Gd8CrTe13Cl (Cmc21): theory against experiment

### Volume
| source | value | notes |
|---|---|---|
| measured | 28.62 Å³/atom | 153 K, diffraction |
| r2SCAN+rVV10 | 28.87 Å³/atom | calculated |